DFT results

When InSb (indium monoantimonide) is calculated with RPBE+D3 (remark: doubtful), the empirical Vickers hardness estimate is 2.906 GPa, the isotropic aggregate V<sub>P</sub> is 3.435 km s⁻¹, the v<sub>t</sub> (polycrystal) is 1.868 km s⁻¹ and the elastic Debye temperature θ<sub>D</sub> is 188.6 K. In experiments on it, the microindentation hardness is 225 kgf/mm² (zinc blende, 20 g load, PMT-3 microhardness tester), the longitudinal speed of sound is 3.4 km/s, the transverse speed of sound is 1.91 km/s (293 K) and the Debye temperature is 200 K (zincblende, 0 K).
When monoclinic TiTa<sub>2</sub>IrCo<sub>8</sub> (Cm) is calculated with PBE, the average volume per atom is 12.2 A^3/atom.
When TiRu2Al (P4/mmm) is calculated with PBE+SOC, the calculated energy band gap is 0.00 eV.
When HfZrO4 (P-4m2) is calculated with LDA, the average volume per atom is 10.7 A^3/atom.
When matlockite-type BaFI (P4/nmm) is calculated with PBE0, the calculated energy band gap is 5.61 eV.
We ran PET-OMat-S (machine-learned potential) on trigonal FeMo<sub>2</sub> (P-3m1) (P-3m1 atomic arrangement with 50% mixed pairs) and found that its total energy with respect to the P-3m1 configuration with 67% unlike-atom pairs is -3.540 meV atom⁻¹.
When hexagonal Re (rhenium) (P6<sub>3</sub>/mmc) (uniaxial strain ∥ [0001]: +2%) is calculated with PBEsol, the lowest zone-center optical phonon frequency (negative if imaginary) is 85.93 cm^-1.
When monoclinic ordered CdS<sub>0.25</sub>Se<sub>0.25</sub>Te<sub>0.5</sub> (Pm) (at 1.5 GPa) is calculated with mBJ, the calculated energy band gap is 1.57 eV.
We ran PBE on monoclinic ScGaO<sub>3</sub> (C2/m) (fixed InGaO<sub>3</sub> cell) and found that its calculated energy band gap is 3.26 eV.
When monoclinic Ir<sub>3</sub>Al<sub>4</sub> (C2/m) is calculated with PBEsol, the DOS near E<sub>F</sub> (about ±0.2 eV) is 0.436 states/eV per atom.
When rhombohedral ordered In<sub>0.5</sub>Ga<sub>1.5</sub>O<sub>3</sub> (R3) (uniaxial strain ∥ [0001]: -1.5%) is calculated with PBEsol, the average lateral strain is 0.363 %.
When 1T-PtSe2 (P-3m1) is calculated with optB88-vdW (remark: doubtful: it relaxed to a cell whose proportions differ from the given one's by over 8%), the DOS near E<sub>F</sub> (about ±0.2 eV) is 0.180 states/eV per atom.
We ran SevenNet-0 (machine-learned potential) on Ga3AlP2As2 (Cm) and found that its average volume per atom is 22.2 A^3/atom.
When Na3AlF6 (Fm-3m) is calculated with PET-OMat-S (machine-learned potential), the average volume per atom is 12.9 A^3/atom. Experiment gives Na3AlF6 (P21/c) a volume of 11.79 Å³/atom (295 K, diffraction).
When monoclinic HfSnS<sub>4</sub> (C2/m) (-3.6% uniaxial deformation along [001], cell otherwise fixed) is calculated with PBE+D3(BJ), the strain energy E<sub>s</sub> is 10.80 meV atom⁻¹ and the σ<sub>uniaxial</sub> (tensile > 0) is -4.370 GPa.
When rhombohedral ordered WS<sub>1.5</sub>Se<sub>0.5</sub> (R3m) is calculated with PBE+D3(BJ), the conduction-band effective mass is 0.53 m0.
When trigonal Zr<sub>4</sub>Al<sub>2</sub>CN (P-3m1) is calculated with PBEsol, the ΔE<sub>f</sub> is -0.97 eV/atom.
When orthorhombic Al<sub>3</sub>PAs<sub>2</sub> (Imm2) (uniaxial strain ∥ [100]: +2%) is calculated with PBE, the strain energy E<sub>s</sub> is 2.998 meV atom⁻¹ and the σ<sub>uniaxial</sub> (tensile > 0) is 2.135 GPa.
We ran HSE06 on monoclinic SrSnO<sub>2</sub> (P2<sub>1</sub>/m) and found that its calculated smallest valence-to-conduction band gap at the same k-point is 2.782 eV.
We ran PBEsol on tetragonal AgY<sub>2</sub>Ge<sub>2</sub> (P4/mbm) (remark: doubtful: the average over energy may be far from the value at the Fermi level itself, and can even change the other way) and found that its DOS near E<sub>F</sub> (about ±0.2 eV) is 0.511 states/eV per atom.
We ran PBE on TiVGe2Si2 (F222) (+1.6% uniaxial strain along [100], other dimensions held) and found that its average nearest-neighbor distance is 2.566 Å, its d<sub>min</sub>(Si–first shell) is 2.562 Å and its longest center-to-vertex distance in the Si coordination polyhedron is 2.847 Å.
When tetragonal ordered KBr<sub>0.5</sub>I<sub>0.5</sub> (P4/mmm) is calculated with PBE, the ΔE<sub>f</sub> is -1.71 eV/atom.
When Ge6C5 (C2/m) is calculated with PBEsol, the average volume per atom is 11.6 A^3/atom.
When hexagonal NbMoPt<sub>6</sub> (P-6m2) (uniaxial strain ∥ [0001]: -1%) is calculated with r2SCAN, the average lateral strain is 0.294 %.